Computed values

According to isotropic Eliashberg theory in r²SCAN, Nb5C4N in C2/m has a superconducting T_c within the isotropic approximation to Eliashberg theory of 20.1 K.
At the r²SCAN+rVV10 level, CaAl3NO2F12 in Cmcm shows a total magnetic moment per atom of 0.00 Bohr magnetons per atom.
According to r²SCAN+U, Ti16O31 in Cm has a calculated density of 4.12 g/cm^3 and an energy relative to the most stable decomposition products of 46 meV per atom.
According to DFT-r2SCAN, a (001) slab of Bi3BaO4SeI in P4/nmm has a surface energy γ of 0.24 J m-2.
At the DFT-HSE06 level, MoB2O6 in C2 shows a volume of 16.0 A^3/atom.
According to HSE06+D3, In4CaSrSb2As2 in P21/m has an E_f of -0.62 eV/atom.
At the DFT-r2SCAN level, TiGeF6 in Cc shows a total magnetic moment per atom of 0.00 Bohr magnetons per atom.
According to r²SCAN+U, FeSO4 in Pnma has a largest local moment of 3.44 μB, a magnetisation μ_0M of 0.00 T and an energy of the lowest non-ferromagnetic order relative to the ferromagnetic state of -4 meV per magnetic atom. In the lab, FeSO4 (CrVO4 type, Cmcm) shows an ordered moment of 4.1 μB (for Fe).
At the Boltzmann equation in PET-MAD, on a structure that the potential relaxed and DFT didn't level, Mg3BeTe4 in P-43m (temperature: 300) shows a relative coherence contribution to the lattice thermal conductivity at room temperature (BTE, machine-learned potential) of 0.68 %, a four-phonon scattering rate normalized to the total rate for heat-carrying phonons at room temperature (BTE with MLP force constants) of 17.8 %, a cutoff MFP giving half of the total lattice thermal conductivity at room temperature by the BTE with a machine-learned force field of 135.3 nm, an a-axis lattice thermal conductivity at room temperature (BTE, machine-learned potential) of 16.17 W m-1 K-1, a κ_L along b at room temperature (BTE, MLIP) of 16.17 W m-1 K-1 and a c-axis phonon thermal conductivity κ_ph at room temperature (Boltzmann transport equation, MLFF) of 16.17 W m-1 K-1.
At the DFT-HSE06 level, spinel magnesium cobaltite (temperature: 300) shows a highest principal lattice thermal conductivity at room temperature from the Peierls–Boltzmann equation with the HSE06 hybrid functional of 73.20 W m-1 K-1, a mean lattice contribution to the thermal conductivity at room temperature with all elements monoisotopic (Boltzmann equation, HSE06) of 74.11 W m-1 K-1, a 4-phonon scattering normalised by total scattering for heat-transporting modes at room temperature (phonon Boltzmann equation, HSE06 hybrid DFT) of 1.8 %, a κ-weighted median phonon MFP (HSE06, BTE, 300 K) of 239.7 nm, a BTE-calculated a-axis lattice thermal conductivity κ_L at room temperature at the HSE06 level of 73.20 W m-1 K-1 and a b-axis lattice thermal conductivity at room temperature (HSE06, phonon BTE) of 73.20 W m-1 K-1.
At the DFT-r2SCAN level, lanthanum niobate (LaNbO4) in P21/c shows a volume of 13.8 A^3/atom. Experimentally, LaNbO4 (C2/c) has a volume of 13.95 Å³/atom (diffraction).
At the DFT-r2SCAN level, nickel dioxide (NiO2) in Pnnm shows an incompressibility of 241 GPa.